Computed values

[hybrid DFT (HSE06)] ordered Mn3GaSn0.5Si1.5 in Cmmm, #65 (remark: doubtful: it relaxed to a cell whose proportions differ from the given one's by over 8%): magnetic moment = 2.03 μ_B/atom
[DFT (r2SCAN)] VCr2 in Fd-3m (remark: without LO-TO splitting): highest optical phonon frequency at Γ = 466 cm⁻¹
[MACE-MPA-0 (machine-learned potential)] A15 Fe in Pm-3n, -1.2% biaxial strain in the (001) plane: energy relative to the unstrained structure = 3.284 meV per atom, mean in-plane normal stress in the tension-positive convention = -3.785 GPa
[DD-RSH-CAM] YFI2 in P63/mmc, #194, -3% biaxial strain in the (11-20) plane: calculated band gap = 4.23 eV
[PET-OMAD-S (machine-learned potential)] ordered MgS0.5Te0.5 in P3m1, #156: lattice thermal conductivity at 300 K, averaged over x, y and z = 7.945 W/(m K), phonon thermal conductivity κ_ph in the plane normal to c at 300 K = 8.523 W/(m K), κ_L along the c axis at 300 K = 6.790 W/(m K), direction-averaged lattice contribution to the thermal conductivity at 300 K with every element isotopically pure = 8.228 W/(m K)
[DFT-PBEsol] Cs2AuBr in P4/mmm, #123: conduction-band effective mass = 0.31 mₑ
[DFT-PBEsol] Ca3ZnN2O in P4/mmm, #123 (remark: without LO-TO splitting): highest optical phonon frequency at Γ = 689 cm⁻¹
[DFT (LDA)] Ti2Ru3IrAl2 in I-4m2: calculated band gap = 0.00 eV
[PBEsol+DMFT] Ti4AlSiN2 in P-6m2: largest persistent d-electron local moment in the paramagnet = 0.081 μB, largest instantaneous d-shell magnetic moment = 1.559 μB, quasiparticle mass enhancement = 1.160
[hybrid DFT (HSE06)] Mo2SiP in P4mm, #99: lowest Γ-point phonon frequency excluding acoustic modes (imaginary reported as negative) = 213.2 cm⁻¹
[hybrid DFT (HSE06)] TaMo5 in Cmmm, #65, +2% biaxial strain in the (001) plane, other dimensions held (remark: without LO-TO splitting): highest optical phonon frequency at Γ = 275 cm⁻¹
[HSEsol] Li2PtO3 in C2/m, #12: calculated band gap = 3.64 eV; vs expt.: band gap = 2.3 eV (UV-visible reflectance)
[r²SCAN+rVV10] CaBiS2Br in C2/m: volume per atom = 26.9 Å³ per atom
[SG4] Sc3Ru2Cd in P4/mmm, #123: lowest Γ-point phonon frequency excluding acoustic modes (imaginary reported as negative) = 81.92 cm⁻¹
[SevenNet-l3i5 (machine-learned potential)] RbAsCl3F in P1, #1 (remark: doubtful: it relaxed to a cell whose proportions differ from the given one's by over 8%): E_f = -1.51 eV per atom
[hybrid DFT (HSE06)] Ba2MgCaSe4 in P2/m, #10: calculated smallest direct gap = 2.719 eV
[DFT-PBEsol] Be3Cd2Zn2Te7 in R3m: K_0 = 50 GPa
[rVV10] GaSF in R3m, at 4 GPa (remark: without LO-TO splitting): highest optical phonon frequency at Γ = 597 cm⁻¹
[PET-MAD-S 1.6 (machine-learned potential)] Mg3BN3 in P4/mmm, #123: volume per atom = 10.7 Å³ per atom; vs expt.: Mg3BN3 (P63/mmc): volume = 12.46 Å³/atom (diffraction)
[HISS+SOC] Rb2CdSnCl6 in R-3, #148: conduction-band effective mass = 0.40 mₑ
[BLYP+SOC] Hf2CrN3 in Immm, #71: magnetic moment = 0.37 μ_B/atom
[SevenNet-l3i5 (machine-learned potential)] B2CS in I-42d, #122 (remark: without LO-TO splitting): highest optical phonon frequency at Γ = 909 cm⁻¹
[DFT (LDA)] Ga2AsPS6Se2 in P1, #1 (remark: doubtful: it includes the strain energy of another functional's geometry): energy of mixing ΔE_mix (reference states: GaAsS3Se and GaPS3Se, both in space group P1) = 0.972 meV per atom
[DFT-PBEsol] Mg3HfZr2N6 in C2/m, #12: K_0 = 189 GPa
[WC] Ba2LaNbO6 in I4/m, #87: calculated smallest direct gap = 3.184 eV
[PET-OMat-S (machine-learned potential)] ordered In0.5Al0.5N in P3m1, #156, +1.5% uniaxial strain along [0001]: energy relative to the unstrained structure = 2.283 meV per atom, σ_uniaxial (tensile > 0) = 3.784 GPa
[hybrid DFT (HSE06)] Pb4CdS3Se2 in I4mm, #107, +1.5% biaxial strain in the (110) plane: calculated smallest direct gap = 1.188 eV, energy relative to the unstrained structure = 3.870 meV per atom, mean in-plane normal stress in the tension-positive convention = 1.457 GPa
[SCAN+rVV10] LiHf4InC2 in P-6m2, #187 (remark: doubtful: it includes the strain energy of another functional's geometry): E_f = -0.62 eV per atom
[DFT-PBEsol] GdSiO in C2/m, #12: polycrystalline transverse sound velocity = 3.197 km/s, Debye temperature Θ_D from the average sound velocity = 408.0 K
[r²SCAN+D3(BJ)] BCl3 in P63/m, #176, at 1 GPa: volume per atom = 23.1 Å³ per atom; vs expt.: BCl3 (P63/m) at ambient pressure: volume = 26.21 Å³/atom (diffraction)
[hybrid DFT (HSE06)] BaPdZnAl in R3m, #160 (remark: without LO-TO splitting): highest optical phonon frequency at Γ = 272 cm⁻¹
[hybrid DFT (HSE06)] Na3In3SeS5 in P31m, #157, at 0.5 GPa: lowest Γ-point phonon frequency excluding acoustic modes (imaginary reported as negative) = 81.45 cm⁻¹